{"formula": "Mg2La", "sg": "P63/mmc", "xc": "r2SCAN meta-GGA", "volume [Å³ per atom]": 28, "experiment": "Mg2La (Fd-3m): volume = 28.27 Å³/atom (diffraction)"}
{"formula": "TaAs", "sg": "I41md", "xc": "r2SCAN meta-GGA", "volume [Å³ per atom]": 17}
{"formula": "Hf2Al2Ba4O11", "sg": "P63/mmc", "xc": "r2SCAN meta-GGA", "computed bandgap [eV]": 2.7}
{"formula": "Ta4ZrSi4", "sg": "P21", "case": "non-spin-polarized", "xc": "r2SCAN+rVV10", "ΔHf [eV/atom]": -0.7}
{"formula": "NbN on 1.4 nm HfO2 and 0.8 nm SiO2, oxygen plane with 1 C and 2 N, contact plane with 2 Hf and 2 Y, second plane with 4 C", "xc": "DFT (PBEsol)", "work of separation [J/m2]": 7.81}
{"formula": "Ni2Cu5Zn4", "sg": "C2/m", "xc": "r2SCAN meta-GGA", "ΔHf [eV/atom]": -0.1}
{"formula": "2H-PbI2", "xc": "r2SCAN+rVV10", "ΔHf [eV/atom]": -0.7, "experiment": "formation enthalpy = -175.48 kJ/mol (298 K)"}
{"formula": "ψ-In2Au3", "xc": "r2SCAN+rVV10", "magnetic moment [μ_B/atom]": 0.0}